{"formula": "Sc4PAs3", "sg": "Cmmm, orthorhombic", "case": "uniaxial [010] strain of +3%", "xc": "PET-OMat-S (machine-learned potential)", "E(ε) − E(0) [meV per atom]": 9.045, "uniaxial tensile stress (negative in compression) [GPa]": 4.529}
{"formula": "Pd6CuAg2Zn3", "sg": "P-1, triclinic", "xc": "DFT-r2SCAN", "crystallographic density D_x [g/cm3]": 10.49, "avg. NN distance r_NN [Å]": 2.609, "cell length a [Å]": 5.613, "lattice parameter b [Å]": 5.933, "unit cell dimension c [Å]": 6.109, "mean separation ⟨d⟩ between copper and its 12 closest neighbors [Å]": 2.734}
{"formula": "Sr2Mg3O5", "sg": "Immm, orthorhombic", "case": "uniaxial [001] strain of +0.8%", "xc": "r2SCAN+D3(BJ)-ATM", "average ε_∞": 3.435, "n_∞ (orientational average)": 1.853}
{"formula": "Mg3W2N6", "sg": "I4/mmm", "xc": "DFT-r2SCAN", "E_f [eV atom⁻¹]": -0.57}
{"formula": "Ta3In", "sg": "Cmmm, orthorhombic", "xc": "LAK", "density of states within about 0.2 eV of the Fermi energy [states/eV per atom]": 0.794, "mean Fermi velocity ⟨v_F⟩ [10⁵ m/s]": 3.996}
{"formula": "TiAgB", "sg": "Cmcm", "case": "-2.4% biaxial strain in the (100) plane", "xc": "MACE-MPA-0 (machine-learned potential)", "E(ε) − E(0) [meV per atom]": 10.86, "average of the two in-plane principal stresses (tension taken as positive) [GPa]": -5.650}
{"formula": "Mg3ScS4", "sg": "Cmmm, orthorhombic", "xc": "DFT-PBEsol", "density of states within about 0.2 eV of the Fermi energy [states/eV per atom]": 0.338}
{"formula": "Ba2ScSbO6", "sg": "Fm-3m", "xc": "SCAN", "atomic volume [Å3/atom]": 13.9}
{"formula": "PtGeS2Se", "sg": "C2/m, monoclinic", "xc": "optB88-vdW", "E_f [eV atom⁻¹]": -0.41}
{"formula": "wurtzite-derived BeSiN2", "case": "at 2.5 GPa", "xc": "DFT-r2SCAN", "atomic volume [Å3/atom]": 8.2, "experiment": "BeSiN2 (Pna21) at ambient pressure: volume 8.36 Å³/atom (diffraction)"}
{"formula": "IrAgCu2Al4", "sg": "P3m1, trigonal", "xc": "r2SCAN+SOC", "E_f [eV atom⁻¹]": -0.39}
{"formula": "MoCo3", "sg": "I4/mmm, tetragonal", "case": "at the lattice parameters of MoPt3", "xc": "DFT-r2SCAN", "remark": "doubtful", "net spin moment [Bohr magnetons per atom]": 1.18}
{"formula": "antiperovskite Ni3ZnC", "case": "biaxially strained by +1.6% in the (001) plane", "xc": "DFT-HSE06", "atomic volume [Å3/atom]": 10.6}
{"formula": "Ag2CdSiSTe3", "sg": "Cm, monoclinic", "xc": "PET-OMAD-S (machine-learned potential)", "bulk elastic modulus [GPa]": 46}
{"formula": "Sn3Se2I2", "sg": "C2/m, monoclinic", "xc": "DFT (LDA)", "remark": "doubtful: it relaxed to a cell whose proportions differ from the given one's by over 8%", "atomic volume [Å3/atom]": 32.3}
{"formula": "Cd2Hg5Te7", "sg": "R3m, rhombohedral", "case": "at the lattice parameters of Mg2Hg5Te7", "xc": "DFT-r2SCAN", "calculated E_g [eV]": 0.00}
{"formula": "FeNbO4", "sg": "F222, orthorhombic", "xc": "DFT-HSE06", "net spin moment [Bohr magnetons per atom]": 0.00}
{"formula": "Rb2K2Na4SeS3", "sg": "I4mm", "xc": "DFT-HSE06", "remark": "doubtful: it includes the strain energy of another functional's geometry", "ΔH_mix relative to RbKNa2Se2 (P4mm) and RbKNa2S2 (P4mm) [meV per atom]": 3.816}
{"formula": "Cs2RbAuC4N4", "sg": "Cc", "xc": "DFT-r2SCAN", "average ε_∞": 2.545, "n_∞ (orientational average)": 1.595}
{"formula": "CrB-type YSi", "sg": "Cmcm, orthorhombic", "xc": "DFT (LDA)", "atomic volume [Å3/atom]": 20.6}
{"formula": "K2PdO3", "sg": "C2/m, monoclinic", "xc": "r2SCAN+D3(BJ)-ATM", "m_e* [m_0]": 2.36}
{"formula": "LuMgNO", "sg": "P4/mmm, tetragonal", "case": "biaxially strained by +3% in the (110) plane", "xc": "DFT-r2SCAN", "ε_⊥ (normal to the (110) plane) [%]": -1.464}
{"formula": "ScAlF6", "sg": "Fm-3m, cubic", "xc": "PET-MAD-S 1.6 (machine-learned potential)", "remark": "without LO-TO splitting", "top zone-centre optical mode [cm-1]": 680}
{"formula": "LiYC", "sg": "F-43m", "xc": "DFT-r2SCAN", "atomic volume [Å3/atom]": 15.2}